First-principles data

In the lab, bulk CdGeAs2 (I-42d) shows a band gap of 0.53 eV. Calculations on the (110) surface of chalcopyrite CdGeAs2 (I-42d) (8.4 Å film) with HSEsol yield a theoretical Eg of 1.19 eV.
As measured, BN (R3m) has an optical gap of 5.95 eV (3-layer polytype, 8 K, micro-photoluminescence). Calculations on rhombohedral BN with rVV10 yield a theoretical Eg of 4.04 eV.
With HSE06@PBE, we obtain for ordered Ge0.4Si0.6 (C2/m) a theoretical Eg of 1.04 eV.
Calculations on In3P2As (Imm2) with PBE+D3 yield a theoretical Eg of 0.22 eV.